Simulation summary

r2SCAN gives L21 Ni₂HfAl a computed energy gap of 0.0 eV. Measurements on it find a band gap of 0 eV (a metal, no gap).
HSE06 predicts that SrGeSe2 [Pmc21] has a computed energy gap of 1.2 eV.
r2SCAN gives Na₂Cd₃F₈ [R3̄m] a computed energy gap of 4.3 eV.
GW (G0W0 from r2SCAN) predicts that KCaAl₂F₉ [C222₁] has a computed energy gap of 12.6 eV.
r2SCAN gives ZrRhGe [Pnma] a computed energy gap of 0.0 eV.
evGW0 gives orthorhombic perovskite ScAlO₃ a computed energy gap of 8.2 eV.
HSE06 predicts that ferroelectric SrBi₂Ta₂O₉ has a computed energy gap of 3.7 eV. Experimentally, SrBi2Ta2O9 (Cmc21) has a band gap of 3.94 eV (photoconductivity).
HSE06 predicts that B1 CaO has a computed energy gap of 5.3 eV. When it is measured, the band gap is 7.0 eV (NaCl type, approximate value).